Calculated properties

PBEsol run on wurtzite InN (space group P63mc, hexagonal), +3% (0001) biaxial strain finished: volume = 15.9 Å³/atom [measured: unstrained InN (P63mc): volume 15.39 Å³/atom (diffraction)]
GFN1-xTB (tight binding) run on rhombohedral ordered In0.5Ga0.5N (space group R3m, rhombohedral) finished: volume = 14.9 Å³/atom
MACE-MPA-0 (machine-learned potential) run on antifluorite Na2Se, under 0.5 GPa finished: volume = 26.3 Å³/atom [measured: Na2Se (Fm-3m) at ambient pressure: volume 26.31 Å³/atom (diffraction)]
PET-OMAD-S (machine-learned potential) run on alpha-LiFeO2-type LiInO2, -1% (001) biaxial strain finished: volume = 10.9 Å³/atom
PBEsol run on half-Heusler YNiSb, under 4.5 GPa finished: volume = 19.7 Å³/atom [measured: YNiSb (F-43m) at ambient pressure: volume 20.96 Å³/atom (diffraction)]
PBEsol run on hexagonal BaAlSi (space group P-6m2, hexagonal) finished: volume = 26.9 Å³/atom
PBEsol run on tetragonal WTa3 (space group P4/mmm, tetragonal) finished: volume = 17.1 Å³/atom
r2SCAN run on ScCu2 (space group I4/mmm) finished: volume = 14.8 Å³/atom
PBE run on alpha-Ga, [100] axis strained uniaxially by -1% finished: volume = 20.6 Å³/atom [measured: unstrained Ga (Cmce): volume 19.59 Å³/atom (diffraction)]
PBEsol run on CuAu-ordered Ga2PAs (space group P-4m2) finished: volume = 21.3 Å³/atom
r2SCAN run on fcc Cu finished: volume = 11.4 Å³/atom [measured: volume 11.81 Å³/atom (diffraction)]
GFN1-xTB (tight binding) run on 6H-SiC finished: volume = 11.3 Å³/atom [measured: volume 10.36 Å³/atom (6-layer polytype, diffraction)]